Simulation summary

At the rVV10 level, MgLaPt [P4/nmm] shows a formation energy of -0.88 eV per atom.
At the r²SCAN+D3(BJ) level, Sb2S [P4/nmm] (remark: without LO-TO splitting) shows a top zone-centre optical mode of 222 cm^-1.
According to DFT-LDA, cubic scandium indium oxide (Sc3InO) [Pm-3m, no. 221] (remark: without LO-TO splitting) has a top zone-centre optical mode of 497 cm^-1.
At the HSE06 hybrid DFT level, Ca3AsIBr2 [P4/mmm] shows a formation energy of -1.86 eV per atom.
At the PET-MAD-S 1.6 (machine-learned potential) level, TiAg2In4 [P4/mmm] shows a C44 of 25.86 GPa, an isotropic Poisson ratio (VRH) of 0.349, a polycrystalline longitudinal sound velocity of 3.594 km s⁻¹, a transverse sound velocity v_t of the polycrystalline aggregate of 1.730 km s⁻¹ and a Debye temperature (elastic) of 209.1 K.
According to DFT-LDA, orthorhombic Zn3S2Te [Imm2, no. 44] has a V/N of 21.3 A^3/atom.
According to r²SCAN+SOC, tetragonal molybdenum cobalt phosphide (Mo4CoP) [I422, no. 97] has a DOS near E_F (about ±0.2 eV) of 0.882 states/eV per atom.
According to rVV10, rhombohedral Mo3Te5Se [R3, no. 146] has a B_0 of 40 GPa.
According to B1WC, SrMgZn2F8 [Cmmm] (+2.4% biaxial strain in the (001) plane, other dimensions held) has a theoretical smallest direct gap of 6.631 eV.
At the HSEsol level, rhombohedral titanium tungsten oxide (Ti6WO12) [R-3, no. 148] shows a net magnetization of 0.32 μB per atom.
According to PET-OMat-S (machine-learned potential), cubic MgZrNi4 intermetallic [F-43m, no. 216] has a lowest zone-center optical phonon frequency (negative if imaginary) of 117.5 cm^-1.
At the PET-OMAD-S (machine-learned potential) level, rocksalt lead(II) sulfide (+2% biaxial strain in the (111) plane) shows a V/N of 26.1 A^3/atom. Measurements on unstrained PbS (Fm-3m) find a volume of 26.06 Å³/atom (250 K, diffraction).